compound  symmetry  system  method  remark  result  experiment
tetragonal MnRu5Si4  P4/mmm  -  PET-OMat-S (machine-learned potential)  not the ground state  elastic stiffness c44 85.32 GPa; polycrystalline Poisson's ratio ν (Hill average) 0.289; longitudinal wave velocity of the polycrystalline aggregate 6.516 km/s; polycrystalline transverse sound velocity 3.548 km/s; Debye temperature (elastic) 503.7 K  -
Ge2Sb2Se5  P-3m1  -0.5% uniaxial strain along [1-100]  rev-vdW-DF2  -  strain energy per atom 0.143 meV atom⁻¹; σ_uniaxial (tensile > 0) -0.315 GPa  -
tetragonal Au5MgZn2  I4/mmm  -  GGA-PBEsol  without LO-TO splitting  ω_max(Γ) 233 cm-1  -
tetragonal Al5Cu3IrNi  P4mm  -  r²SCAN  -  formation energy -0.48 eV/atom  -
cubic In2OSr6  Fm-3m  -  r2SCAN+rVV10  -  N(E) within ~0.2 eV of E_F 1.122 states/eV per atom  -
RbBrI6  C2/m  on the lattice of CsBrI6  GGA-PBEsol  -  average nearest-neighbor distance ⟨d_NN⟩ 2.933 Å; average of the 6 shortest interatomic distances from the Rb site 3.604 Å  -
rhombohedral Al2B2N3P  R3m  -  r2SCAN+rVV10  -  theoretical density 3.090 g/cm3; average nearest-neighbor distance ⟨d_NN⟩ 1.733 Å; unit cell dimension a 2.734 Å; c lattice constant 37.00 Å; d_avg (Al site to first-shell neighbours) 1.803 Å  -
Mn2Co3Ni5  P4/mmm  -  GGA-PBEsol  -  N(E) within ~0.2 eV of E_F 1.332 states/eV per atom; spin polarization P close to the Fermi level -19.38 %; highest spin moment of any atom 1.738 Bohr magnetons  -
tetragonal Ir8Ni  I4/mmm  -  SevenNet-l3i5 (machine-learned potential)  -  frequency of the lowest Γ-point optical mode (negative values denote imaginary frequencies) 86.87 cm-1  -
TiZr3C3  R3m  -  PET-MAD-S 1.6 (machine-learned potential)  -  formation energy -0.88 eV/atom  -
tetragonal CoFe2Ni4Pt  P4/mmm  -  DFT-LDA  -  K_0 251 GPa  -
Ge3Pb3C4  R3m  -  r²SCAN  -  formation energy 1.13 eV/atom  -
trigonal BaMoO6W  P-31c  -  GGA-PBEsol  -  N(E) within ~0.4 eV of E_F 0.386 states/eV per atom; spin polarization P close to the Fermi level 78.70 %; highest spin moment of any atom 1.402 Bohr magnetons; total-energy difference E − E(ordered P312) 0.093 meV atom⁻¹  -
monoclinic AgGaS3Zn  Cm  biaxial ε_∥ = +1%, (001) plane  GGA-PBEsol  -  strain energy per atom 1.000 meV atom⁻¹; mean in-plane stress σ_∥ (positive = tensile) 0.939 GPa  -
cubic FeGeMnRh  F-43m  -  GGA-PBEsol  -  magnetic moment per atom 1.01 μB/atom  -
tetragonal Cr5Sn2V  P-4m2  -  GGA-PBEsol  -  formation energy 0.14 eV/atom  -
Zr3Hf5Si8  Pm  -  r²SCAN  -  average of the 7 shortest interatomic distances from the Hf site 2.756 Å  -
orthorhombic B2Fe5Hf  Immm  -  r²SCAN  -  cell volume per atom 11.0 A^3/atom  -
Hf2IrSi2  P4/mbm  +1.5% shear strain between [100] and [001]  DFT-LDA  -  N(E) within ~0.2 eV of E_F 0.423 states/eV per atom  -
Sn5STe4  R-3m  +2% biaxial strain in the (10-10) plane  r2SCAN+rVV10  -  calculated E_gap 0.00 eV  -
monoclinic Ge2NaS4Y  P2/m  -  SCAN+rVV10  -  formation energy -1.15 eV/atom  -
Hf2Zn3Si  Fmmm  -  HISS  -  calculated E_gap 0.00 eV  -
trigonal Co2Cu7  P-31m  -  SCAN+rVV10  -  magnetic moment per atom 0.37 μB/atom  -
MoGeO2  P3m1  on the lattice of MoSnO2  HSE  -  N(E) within ~0.2 eV of E_F 0.348 states/eV per atom; mean magnitude of the group velocity on the Fermi surface 6.548 10⁵ m/s  -
Cr3NiP4  Cm  -  PET-OMat-S (machine-learned potential)  -  formation energy -0.50 eV/atom  -
tetragonal O4Pb3  P42/mbc  uniaxially strained by -2.4% along [110]  HSE  -  calculated lowest direct band-gap energy E_dir 2.103 eV  -
triclinic C5H9NO3S  P1  -  r2SCAN+D3(BJ)  without LO-TO splitting  ω_max(Γ) 3502 cm-1  highest zone-centre phonon = 3390 cm⁻¹ (FTIR)
CuInSb  I4mm  on the lattice of AgInSb  HSE03  -  N(E) within ~0.2 eV of E_F 0.394 states/eV per atom  -
tetragonal CoGe2V  P4/nmm  (001) biaxial strain, ε_∥ = +1%, ε_⊥ = 0  SevenNet-l3i5 (machine-learned potential)  -  strain energy per atom 2.537 meV atom⁻¹; mean in-plane stress σ_∥ (positive = tensile) 2.818 GPa  -
monoclinic Bi2O6W  C2/m  -  GGA-PBEsol  doubtful  electron band mass 2.22 mₑ  -
monoclinic Cl6CsTa  C2/m  -  PET-OMat-S (machine-learned potential)  -  cell volume per atom 36.9 A^3/atom  -
Sn2SeTe  P4/mmm  -  WC  doubtful: it includes the strain energy of another functional's geometry  formation energy -0.33 eV/atom  -